{"formula": "SrIn3", "sg": "P63/mmc", "case": "(10-11) surface", "xc": "DFT-PBEsol", "γ_surf [J/m2]": 0.65}
{"formula": "CsBi5S8 (20-1)", "sg": "#12", "xc": "DFT (r2SCAN)", "γ_surf [J/m2]": 0.18}
{"formula": "LiWRu2 (110)", "sg": "#225", "xc": "RPBE", "DFT-RPBE adsorption energy E_ads of H [eV]": -0.95, "CO adsorption energy (RPBE) [eV]": -2.216, "RPBE adsorption energy of H relative to that of CO [eV]": 1.27}
{"formula": "perovskite strontium hafnium sulfide", "xc": "DFT (r2SCAN)", "ΔEf [eV atom⁻¹]": -2.09}
{"formula": "Te2SeO7", "sg": "#31", "xc": "DFT (r2SCAN)", "bulk modulus B0 [GPa]": 28}
{"formula": "TiAuAl (10-13)", "sg": "#194", "xc": "DFT (r2SCAN)", "γ_surf [J/m2]": 1.57}
{"formula": "Zr2RuRh", "sg": "#225", "xc": "DFT (r2SCAN)", "elongation of the equilibrium morphology": 1, "flatness of the equilibrium crystal habit": 1, "weighted surface energy of the Wulff shape [J/m2]": 1.761, "E_form (5 nm NP) [eV atom⁻¹]": -0.494, "Wadell sphericity of the Wulff polyhedron": 0.93}
{"formula": "CoOs7", "sg": "P-6m2", "xc": "DFT (r2SCAN)", "elongation of the equilibrium morphology": 1, "flatness of the equilibrium crystal habit": 1.08, "weighted surface energy of the Wulff shape [J/m2]": 3.47, "E_form (5 nm NP) [eV atom⁻¹]": 0.452, "Wadell sphericity of the Wulff polyhedron": 0.96, "{0001} Wulff area fraction [%]": 16.7}
{"formula": "FeRh4Si2 (011)", "sg": "#62", "xc": "DFT (r2SCAN)", "γ_surf [J/m2]": 2.20}
{"formula": "InHf3N2", "sg": "#194", "xc": "DFT (r2SCAN)", "density [g/cm3]": 12.53, "signed distance to the hull of all other phases (positive above) [meV/atom]": 27, "cohesive energy (E_coh) [eV atom⁻¹]": 6.55, "density of states at the Fermi level [per eV per atom]": 0.39}
{"formula": "rock-salt barium oxide", "sg": "#225", "xc": "hybrid DFT (HSE06)", "V/N [A^3/atom]": 21.1}
{"formula": "GdCuSi", "sg": "#194", "xc": "DFT (r2SCAN)", "density [g/cm3]": 7.23, "signed distance to the hull of all other phases (positive above) [meV/atom]": -56, "cohesive energy (E_coh) [eV atom⁻¹]": 4.88, "density of states at the Fermi level [per eV per atom]": 0.41}
{"formula": "Ir2Ga5 (11-1)", "sg": "#15", "xc": "DFT (r2SCAN)", "work function Φ [eV]": 4.27}
{"formula": "Sc3TaN4", "sg": "#221", "xc": "DFT (r2SCAN)", "magnetization M [μ_B/atom]": 0.00}
{"formula": "Rb6Si2O7", "sg": "#14", "xc": "DFT (r2SCAN)", "density [g/cm3]": 3.95, "signed distance to the hull of all other phases (positive above) [meV/atom]": -31, "cohesive energy (E_coh) [eV atom⁻¹]": 4.57}
{"formula": "Cu8AlSi2", "sg": "Immm", "xc": "DFT (r2SCAN)", "magnetization M [μ_B/atom]": 0.00}
{"formula": "Ti6Co7Al16", "sg": "#225", "xc": "DFT (r2SCAN)", "minimum anti-site pair energy [eV]": 0.89}
{"formula": "Tb2SiO4Se", "sg": "Pbcm", "xc": "DFT (r2SCAN)", "modulus of elasticity in shear [GPa]": 68, "modulus of elasticity in tension [GPa]": 171}
{"formula": "ZnMnSiO4", "sg": "#148", "case": "v_O[0] center, μ_O at the O-rich limit", "xc": "r2SCAN+U", "E_form [eV]": 5.28}
{"formula": "SrZn3Ga", "sg": "#107", "xc": "DFT (r2SCAN)", "ΔEf [eV atom⁻¹]": -0.33}
{"formula": "Th3Pd2Ge4", "sg": "C2/m", "xc": "DFT (r2SCAN)", "magnetization M [μ_B/atom]": 0.00}
{"formula": "ordered Mg0.4Cd0.6Te0.2S0.8", "sg": "#119", "xc": "DFT (r2SCAN)", "density [g/cm3]": 4.10, "signed distance to the hull of all other phases (positive above) [meV/atom]": 42, "cohesive energy (E_coh) [eV atom⁻¹]": 3.14}
{"formula": "trigonal yttrium oxyfluoride", "xc": "DFT (r2SCAN)", "V/N [A^3/atom]": 13.1, "experiment": "volume 13.10 Å³/atom (diffraction)"}
{"formula": "MnFe5Co6", "sg": "Immm", "xc": "DFT (r2SCAN)", "maximum local moment m_max [Bohr magnetons]": 3.39, "μ0M [T]": 2.42, "Fermi-level spin polarization magnitude [%]": 45, "min(E_non-FM) − EFM [meV per magnetic atom]": 127}
{"formula": "TiTe5 (041)", "sg": "#63", "xc": "DFT (LDA)", "work function Φ [eV]": 4.73}
{"formula": "Pr3Si2", "sg": "P4/mbm", "xc": "DFT (r2SCAN)", "V/N [A^3/atom]": 27.2}
{"formula": "Sc2O2S", "sg": "P63/mmc", "xc": "DFT (r2SCAN)", "modulus of elasticity in shear [GPa]": 75, "modulus of elasticity in tension [GPa]": 193}
{"formula": "Ba3PtO4", "sg": "#139", "xc": "r2SCAN+rVV10", "V/N [A^3/atom]": 17.9}
{"formula": "barium sulfate (101)", "sg": "#62", "xc": "DFT (r2SCAN)", "γ_surf [J/m2]": 0.53}
{"formula": "Mn5Ga2Ge", "sg": "I4/mmm", "xc": "DFT (r2SCAN)", "density [g/cm3]": 7.20, "signed distance to the hull of all other phases (positive above) [meV/atom]": 17, "cohesive energy (E_coh) [eV atom⁻¹]": 3.39, "density of states at the Fermi level [per eV per atom]": 0.52}
{"formula": "La3Pt4Zn7 (011)", "sg": "#71", "xc": "DFT (r2SCAN)", "γ_surf [J/m2]": 0.95}
{"formula": "Ba3Zn3Ga2 (010)", "sg": "#63", "xc": "DFT (r2SCAN)", "γ_surf [J/m2]": 0.33}